BaNi2P2 (I4/mmm) (+1.2% isotropic strain within the (001) plane) was studied in CHGNet 0.3.0 (machine-learned potential) (remark: without LO-TO splitting), where its highest phonon wavenumber at q = 0 (without LO–TO splitting) equals 259 cm-1.
Cs2Na2Mg4As3P (I4mm) was studied in SCAN+rVV10, where its volume per atom equals 28.1 Å3/atom.
Within r2SCAN+rVV10, MgScNO (P4/mmm) is found to have a formation enthalpy of -2.61 eV per atom.
Within HSE, NbNiCuAl (P63mc) (constrained to the ZrNiCuAl lattice) is found to have a theoretical band gap E_g of 0.00 eV.
Within HSE, Ba2IrH5 (I4mm) is found to have a mass density of 5.987 g/cc, a mean NN distance of 1.981 angstrom, a unit cell dimension a of 5.630 angstrom, a unit-cell parameter c of 8.258 angstrom and a mean distance between the barium site and the 10 closest atoms of 2.872 angstrom.
Within GGA-PBEsol, HgSnAsSb (I212121) is found to have a lowest ω_opt(Γ) (< 0 if imaginary) of 15.68 cm-1.
Within GGA-PBEsol, Sc3In3AlGaN8 (P2/m) is found to have a static ε_r of 60.1.
Mg4Hg2Se4TeS (Cm) was studied in r²SCAN, where its theoretical minimum direct band gap equals 0.990 eV.
Cu2GaTlS4 (I-42m) was studied in GGA-PBEsol (remark: without LO-TO splitting), where its highest phonon wavenumber at q = 0 (without LO–TO splitting) equals 353 cm-1.
Ga4Te3Se3 (P1) was studied in HSE, where its highest Γ-point phonon frequency of the simulation cell equals 275.7 cm-1 and its energy of mixing ΔE_mix (reference states: Ga2Se3 and Ga2Te3, both in space group Cc) equals 4.481 meV/atom.
Within HSE03+SOC, Ga2Al2N3P (Cm) is found to have a theoretical band gap E_g of 0.40 eV.
Within MS1, cubic hafnium(IV) nitride is found to have a volume per atom of 10.6 Å3/atom. When it is measured, the volume is 10.75 Å³/atom (diffraction).
Within GGA-PBEsol, FeCoB2 (Imm2) is found to have a bulk modulus B_0 of 277 GPa.
RbKH2 (R3m) was studied in vdW-DF (remark: doubtful), where its hole eff. mass (directional harmonic avg.) equals 3.896 m_0.
Within r²SCAN, PdCu6Zn (P4/mmm) is found to have a mass density of 9.447 g/cc, a mean NN distance of 2.561 angstrom, a unit cell dimension a of 5.194 angstrom, a unit-cell parameter c of 3.603 angstrom and a mean distance between the palladium site and the 12 closest atoms of 2.596 angstrom.
Within r²SCAN, Ba3Be3AsP2H3 (R3) is found to have a mass density of 4.504 g/cc, a mean NN distance of 1.934 angstrom, a unit cell dimension a of 7.025 angstrom, a unit-cell parameter c of 14.98 angstrom, a mean bond length at the P site for 3-fold coordination of 2.340 angstrom and a mean bond length at the As site for 3-fold coordination of 2.447 angstrom.
ZnAlAsSe (R3m) was studied in r²SCAN, where its theoretical band gap E_g equals 2.00 eV.
CuIn2 (I4/mcm) (constrained to the AuIn2 lattice) was studied in sX-LDA, where its density of states within about 0.2 eV of the Fermi energy equals 0.312 states/eV per atom.
Within GGA-PBEsol, MgH2CdO2Cl2 (P3m1) is found to have an effective mass of electrons of 0.38 m_0.
B2NP (Pmn21) was studied in GFN1-xTB (tight binding) (remark: without LO-TO splitting), where its highest phonon wavenumber at q = 0 (without LO–TO splitting) equals 962 cm-1.
Zn2SeTe (P3m1) was studied in r2SCAN+SOC, where its formation enthalpy equals -0.67 eV per atom.
BeZnSn2As4 (I-4) was studied in LDA (remark: doubtful: it includes the strain energy of another functional's geometry), where its formation enthalpy equals -0.15 eV per atom.
ZrPtS2Se2 (C2/m) was studied in r2SCAN+rVV10, where its formation enthalpy equals -0.97 eV per atom.
Rb2Hg2TeSe (C2/m) was studied in DSH+SOC, where its theoretical band gap E_g equals 3.14 eV.
K2PbGeBr6 (R3) (at 6 GPa) was studied in r²SCAN, where its volume per atom equals 28.0 Å3/atom.
Within r2SCAN+SOC, YScAg4 (C2/m) (+1% isotropic strain within the (010) plane) is found to have a density of states within about 0.2 eV of the Fermi energy of 0.386 states/eV per atom, a strain energy of 1.383 meV/atom and a mean in-plane stress (negative in compression) of 1.142 GPa.
Within GGA-PBEsol, GaAl2BN4 (I-4) (pressure: 9 GPa) is found to have a volume per atom of 9.1 Å3/atom.
CaNiPt2Al2 (Cmmm) was studied in GGA-PBEsol, where its polycrystalline longitudinal sound velocity equals 5.129 km/s, its aggregate shear-wave velocity V_S equals 2.911 km/s and its θ_D^el equals 379.2 K.
Within HLE16, Cs2O8IBr (I-4m2) (+0.5% biaxial strain in the (001) plane) is found to have a theoretical minimum direct band gap of 3.037 eV.
Cd3ZnSe4 (Amm2) (+3.6% [010]/[100] shear strain) was studied in Stillinger-Weber (force field), where its strain energy equals 2.721 meV/atom and its τ equals 0.916 GPa.
ZrWSe3Te (P3m1) (pressure: 4 GPa) was studied in r2SCAN+rVV10, where its density of states within about 0.2 eV of the Fermi energy equals 0.422 states/eV per atom.
Ta3W6NbCo2 (Immm) was studied in LDA, where its total magnetic moment per atom equals 0.17 Bohr magnetons per atom.